AgLaOS (P4/nmm); HSE06; calculated band gap: 2.4 eV
orthorhombic AgInS2; r²SCAN; V/N: 25 Å³ per atom [experiment: volume = 24.22 Å³/atom (diffraction)]
K2O4U (I4/mmm); r²SCAN; Li intercalation capacity: 69 mAh/g
Co2Mn3 (R-3m); r²SCAN; V/N: 12 Å³ per atom
CdAlPSe (R3m); r²SCAN; optical dielectric constant calculated with r2SCAN: 6.98
AgHgBr3 (P21/m); r2SCAN+D4; formation energy per atom: -0.5 eV atom⁻¹
Ag2CdSnTe4 (I-4); r2SCAN+rVV10, harmonic; lowest zone-centre optical mode frequency calculated with r2SCAN (negative if imaginary): 23 1/cm; r2SCAN frequency of the highest-lying Γ phonon before the LO-TO correction: 180 1/cm; ω_min at cell-doubling q-points (r2SCAN, negative if imaginary): 22 1/cm; largest-magnitude imaginary frequency in the r2SCAN phonon spectrum (shown as negative, 0 if none): 0 1/cm; upper limit of the r2SCAN phonon spectrum: 187 1/cm; mode-averaged phonon frequency ω_avg from the r2SCAN meta-GGA: 101 1/cm
Ag2CdSSiTe3 (Cm); r²SCAN; modulus of rigidity: 15 GPa; modulus of elasticity in tension: 40 GPa